Within DFT (PBEsol), a (110)-oriented Ge$_{2}$N$_{2}$O surface (space group Cmc2$_{1}$, no. 36) (19.7 Å slab) is found to have a calculated band gap of 2.19 eV. a (100)-oriented Zn$_{3}$SSe$_{2}$ surface (space group Cmc2$_{1}$, no. 36) (11.7 Å slab) was studied in DFT (PBEsol), where its calculated band gap equals 2.10 eV. In the lab, InSb0.5As0.5 (alloy, zinc blende, F-43m) shows a band gap of 0.11 eV (film, 5 K, magneto-infrared transmission). a (11$\bar{2}$0)-oriented CuPt-ordered InSb$_{0.5}$As$_{0.5}$ surface (4.4 Å slab) was studied in hybrid DFT (HSE06), where its calculated band gap equals 1.94 eV. Within DFT (PBE), ordered Ba$_{0.25}$Sr$_{0.75}$Si$_{2}$ (space group R32, no. 155) is found to have a calculated band gap of 0.00 eV. Within HSE06@PBE, a 2D sheet of boron nitride (BN) is found to have a calculated band gap of 5.64 eV. When bulk PdSeS (alloy, Pbca) is measured, the band gap is 0.65 eV. Within DFT (r2SCAN), a (100)-oriented PdSeS surface (space group Pca2$_{1}$, no. 29) (11.6 Å slab) is found to have a calculated band gap of 0.00 eV. Experimentally, bulk Sb2SeTe2 (alloy, R-3m) has a band gap of 0.42 eV (98 K, FTIR). A 2D sheet of Sb$_{2}$SeTe$_{2}$ (space group R3m, no. 160) (layer count 2) was studied in HSEsol, where its calculated band gap equals 0.54 eV. Within DFT (PBE), a (001)-oriented film of tantalum(IV) carbide (TaC) (with a thickness of about 9 Å) is found to have a calculated band gap of 0.00 eV.